DFT results

Q: What does rev-vdW-DF2 give for trigonal NbPb2S5Se in P3m1, trigonal?
A: The computed band gap is 0.00 eV.

Task: estimate the HSE06+D3(BJ) result for monoclinic C2H9N11O8 in C2/c, monoclinic (at 2 GPa).
Answer: volume 8.6 Å³ per atom
In experiments on C2H9N11O8 (C2/c) at ambient pressure, the volume is 9.28 Å³/atom (150 K, diffraction).

Task: estimate the DD-RSH-CAM result for triclinic C14H8Fe2N6O4S4 in P-1, triclinic (at 8 GPa).
Answer: net moment 0.05 μB per atom

Task: estimate the DFT-PBEsol result for CdHg3S4 in Pmm2.
Answer: computed band gap 0.00 eV